First-principles data

Q: What does BLYP give for Cs2AgBiBr6 (Fm-3m)?
A: The bulk elastic modulus is 16 GPa.
Experimentally, Cs2AgBiBr6 (Fm-3m) has a bulk modulus of 27.3 GPa.

Task: estimate the RPBE result for potassium periodate (I4₁/a, no. 88).
Answer: formation enthalpy -0.57 eV per atom
As measured, KIO4 (I41/a) has a formation enthalpy of -467.2 kJ/mol (298 K).

Task: estimate the MACE-MPA-0 (a learned potential that was trained on PBE), at its own relaxed structure and not DFT's result for α-lithium metaborate.
Answer: formation enthalpy -2.35 eV per atom
In the lab, it shows a formation enthalpy of -1032.2 kJ/mol, or -2.6745 eV/atom (298.15 K).

Q: What does r2SCAN+D4 give for GaCl3 (C2/m)?
A: The mean atomic volume is 29.1 A^3/atom.
In the lab, it shows a volume of 29.31 Å³/atom (diffraction).

Task: estimate the vdW-DF-cx result for Na₂Mg(CO₃)₂ (R3̄, no. 148).
Answer: mean atomic volume 10.6 A^3/atom
Experiment gives it a volume of 10.52 Å³/atom (diffraction).

Task: estimate the G0W0 from HSE06 result for Zn₂Mo₃O₈ (P6₃mc, no. 186) (lattice parameters and atomic positions from r2SCAN+U).
Answer: theoretical direct band gap 3.33 eV
When it is measured, the smallest direct gap is 1.9 eV (single crystal, photoelectrochemical photocurrent spectrum).

Task: estimate the HSEsol result for BaMn₂Sb₂ (I4/mmm, no. 139) (remark: in its own antiferromagnetic order).
Answer: magnetic moment 0.00 Bohr magnetons per atom

Task: estimate the mTASK result for Ba₃Ho₂P₄S₁₆ (Pbcn, no. 60) (at the r²SCAN equilibrium geometry) (remark: 4f levels left out).
Answer: theoretical band gap 3.78 eV

Q: What does revPBE+D3 give for spinel cobalt chromite (Fd3̄m, no. 227) (remark: D3 may have made this false)?
A: The magnetic moment is 0.00 Bohr magnetons per atom.
In experiments on it, the net moment is 0.0114 μB/atom (the net moment of a conical spiral, on a single crystal).

Q: What does revPBE give for potassium chloride?
A: The low-frequency dielectric constant is 6.5.
Experiment gives KCl (Fm-3m) a static permittivity of 4.8.

Task: estimate the DFT-r2SCAN result for palmierite-type strontium phosphate.
Answer: C33 201 GPa, C44 47.2 GPa and C66 46.5 GPa

Q: What does optB88-vdW give for Hg3AsS4Br (P63mc)?
A: The formation enthalpy is -0.21 eV per atom.

Q: What does DFT (LDA) give for alpha-molybdenum trioxide (remark: the highest of several in any direction)?
A: The νLO(Γ) is 1048 1/cm.

Q: What does DFT-HSE06 give for neodymium aluminate perovskite (R3̄c, no. 167)?
A: The formation enthalpy is -3.40 eV per atom.
Measurements on NdAlO3 (R-3c) find a formation enthalpy of -1794.1 kJ/mol (perovskite, 298 K).

Task: estimate the LAK result for GdAgGe (P6̄2m, no. 189).
Answer: magnetic moment 0.78 Bohr magnetons per atom

Task: estimate the HSEsol result for chromium germanium carbide MAX phase.
Answer: a-axis length 3.000 Å and cell parameter along the c axis 12.268 Å
In the lab, it shows a = 2.95, c = 12.08 Å (MAX phase).

Q: What does RPBE give for tetragonal silver gallium sulfide?
A: The bulk elastic modulus is 51 GPa.
Measurements on AgGaS2 (I-42d) find a bulk modulus of 60 GPa (isothermal, static compression).

Q: What does DFT-r2SCAN give for orthorhombic barium iodide (Pnma, no. 62)?
A: The mean atomic volume is 43.2 A^3/atom.
Experiment gives it a volume of 42.18 Å³/atom (diffraction).

Task: estimate the vdW-DF3-opt2 result for niobium pentafluoride (C2/m, no. 12).
Answer: mean atomic volume 14.1 A^3/atom
Experiment gives it a volume of 14.72 Å³/atom (diffraction).

Q: What does vdW-DF3-opt2 give for KAsSe2 (Cc)?
A: The mean atomic volume is 30.0 A^3/atom.
As measured, KAsSe2 (P1) has a volume of 30.79 Å³/atom (diffraction).

Task: estimate the DFT-r2SCAN result for Rh2FeSn (I4/mmm).
Answer: a-axis length 4.134 Å and cell parameter along the c axis 6.990 Å
As measured, Rh2FeSn (I4/mmm) has a = 4.15, c = 6.91 Å.

Task: estimate the RPBE result for RbBa₂P₅O₁₅ (Pc, no. 7).
Answer: theoretical band gap 5.19 eV

Q: What does B3LYP give for zircon-type gadolinium vanadate?
A: The polycrystalline shear modulus G is 48.8 GPa, the polycrystalline elastic modulus E is 130 GPa, the Poisson's ratio of a randomly oriented polycrystal is 0.328, the C11 is 223 GPa, the C12 is 40.2 GPa and the C13 is 81.9 GPa.

Q: What does DFT-PBE give for m-hafnium oxide?
A: The mean atomic volume is 11.8 A^3/atom.
Experiment gives it a volume of 11.53 Å³/atom (diffraction).

Q: What does optB86b-vdW give for CsCl-type ScIr?
A: The a-axis length is 3.205 Å.
In the lab, it shows a = 3.206 Å.

Q: What does DFT-PBE give for uranium monoxide (Fm3̄m, no. 225)?
A: The theoretical band gap is 0.00 eV.

Q: What does PBE+U give for hematite (ferric oxide)?
A: The polycrystalline shear modulus G is 78.2 GPa, the polycrystalline elastic modulus E is 206 GPa, the Poisson's ratio of a randomly oriented polycrystal is 0.317, the C11 is 313 GPa, the C12 is 149 GPa and the C13 is 123 GPa.
In experiments on Fe2O3 (R-3c), the shear modulus is 91 GPa (hematite, 298 K), the Young's modulus is 275 GPa (hematite), the Poisson's ratio is 0.308 (hematite, polycrystal, 298 K, ultrasonic interferometry) and the C11 is 355.9 GPa (single crystal, 298 K, ultrasonic).

Q: What does RPBE give for cobalt ferrite (Imma, no. 74)?
A: The polycrystalline shear modulus G is 55.2 GPa, the polycrystalline elastic modulus E is 148 GPa and the Poisson's ratio of a randomly oriented polycrystal is 0.344.
In the lab, CoFe2O4 (Fd-3m) shows a Poisson's ratio of 0.307 (polycrystal, 95% dense, ultrasonic longitudinal and transverse speeds).

Q: What does r2SCAN+D3 give for Ba₅(BO₃)₃F (Pnma, no. 62)?
A: The formation enthalpy is -3.18 eV per atom.

Task: estimate the DFT (LDA) result for rock-salt BaSe (Fm-3m).
Answer: formation enthalpy -2.10 eV per atom
Measurements on it find a formation enthalpy of -89 kcal/mol (298.15 K).

Task: estimate the DFT-r2SCAN result for bcc vanadium.
Answer: C66 15.5 GPa

Task: estimate the DFT (LDA) result for delafossite cuprous chromite.
Answer: a-axis length 2.808 Å and cell parameter along the c axis 17.308 Å
Experimentally, it has a = 2.971, c = 17.074 Å (powder, 295 K, XRD).